First-principles data

Pd$_{2}$GeS$_{6}$ (C2/m) by DFT (r2SCAN) => computed band gap 0.62 eV
BeZn$_{2}$Se$_{2}$Te (P3m1), +0.75% (10$\bar{1}$0) biaxial strain by DD-r²SCANH => computed band gap 1.84 eV
A15 V$_{3}$Al, +0.5% (001) biaxial strain by LDA (VWN) => computed band gap 0.00 eV; vs experiment: unstrained V3Al (A15, Pm-3n): band gap 0 eV (a metal, no gap)
La-Sn compound LaSn (Pm$\bar{3}$m) by hybrid DFT (HSE06) => computed band gap 0.00 eV
Sr-Ag-Ga compound Sr$_{2}$AgGa (R3m), cell parameters taken from Sr$_{2}$CuGa by MS-B86bl => computed band gap 0.00 eV
Cr-Au compound CrAu$_{2}$ (I4/mmm), +2.4% [001] uniaxial strain by r²SCAN+SOC => computed band gap 0.00 eV
barium strontium titanium sulfide (BaSrTiS$_{4}$) (P2$_{1}$/m) by hybrid DFT (HSE06) => computed band gap 3.22 eV
HfZr3Ni2Ge2Si2 (Cm), at 2.5 GPa by WC => computed band gap 0.00 eV
ZnO (P3m1), -1.2% uniaxial strain along [11-20] by DFT (LDA) => computed band gap 0.85 eV; vs experiment: unstrained ZnO (P63mc): band gap 3.37 eV (powder, 10 K, photoluminescence)
lead gallium niobium oxide (Pb$_{4}$GaNbO$_{8}$) (Cmmm), 2 GPa by hybrid DFT (HSE06) => computed band gap 2.65 eV
cobalt palladium zirconium silicide (CoPdZrSi$_{2}$) (F222), I$\bar{4}$m2 ordering by DFT (r2SCAN) => computed band gap 0.00 eV
HfNiGa (P-62m), +3% biaxial strain in the (0001) plane by SCAN => computed band gap 0.00 eV
TaP (I41md), -0.8% uniaxial strain along [110] by hybrid DFT (HSE06) => computed band gap 0.00 eV; vs experiment: unstrained TaP (I41md): band gap 0 eV (metallic, no gap)
C$_{4}$H$_{8}$Cl$_{2}$N$_{8}$Zn (P2$_{1}$/c), 1.5 GPa by DD-RSH-CAM => computed band gap 7.74 eV
Ti-Ru-Rh-Al compound TiRuRhAl (F$\bar{4}$3m) by hybrid DFT (HSE06) => computed band gap 0.55 eV
C14H24Ge2 (C2/m), at 2 GPa by sX-LDA => computed band gap 4.95 eV
Ba2Cu2Te2Se (C2/m) by sX-LDA => computed band gap 1.58 eV
MnPbSb$_{2}$O$_{8}$ (Cmmm) by r²SCAN+rVV10 => computed band gap 0.00 eV
Co-Ni-Al compound CoNi$_{2}$Al$_{8}$ (P$\bar{1}$) by DFT (PBEsol) (remark: doubtful: it relaxed to a cell whose proportions differ from the given one's by over 8%) => computed band gap 0.00 eV
scandium niobium nitride (ScNbN$_{2}$) (P3m1) by hybrid DFT (HSE06) => computed band gap 0.00 eV
tantalum germanide (TaGe) (Cmmm) by DFT (r2SCAN) => computed band gap 0.00 eV
tantalum gallium chloride (Ta$_{2}$GaCl$_{6}$) (C2/m) by OFR2 => computed band gap 0.00 eV
Ti-Sn compound Ti$_{3}$Sn (Pm$\bar{3}$m), -1.2% (110) biaxial strain by PBEsol+DMFT => computed band gap 0.00 eV
manganese nitride (MnN) (I4/mmm) by HSE12 => computed band gap 0.00 eV
K$_{3}$NbSe$_{2}$Te$_{2}$ (Fmm2) by PBEsol+D3(BJ) => computed band gap 1.12 eV
InGa3Al4N8 (P3m1), at 3 GPa by DFT (LDA) => computed band gap 1.50 eV
ScSb$_{3}$Se$_{4}$Te$_{2}$ (Cm) by GW (G0W0@r²SCAN) => computed band gap 1.00 eV
Pt-Cu compound Pt$_{7}$Cu (Fm$\bar{3}$m) by SG4 => computed band gap 0.00 eV
Cd3HgTe4 (Pmm2) by r²SCANh => computed band gap 1.15 eV; vs experiment: Cd0.75Hg0.25Te (alloy, F-43m): optical gap 1.03 eV (film, electrodeposited, annealed at 300 C, optical absorption)
V3Co (Pm-3n), +2% uniaxial strain along [110] by HSE03 => computed band gap 0.00 eV
Ti-Rh-Ni compound TiRh$_{5}$Ni$_{2}$ (I4/mmm) by DFT (r2SCAN) => computed band gap 0.00 eV
Zr2GeBiTe2 (P-4m2) by DFT (LDA) => computed band gap 0.00 eV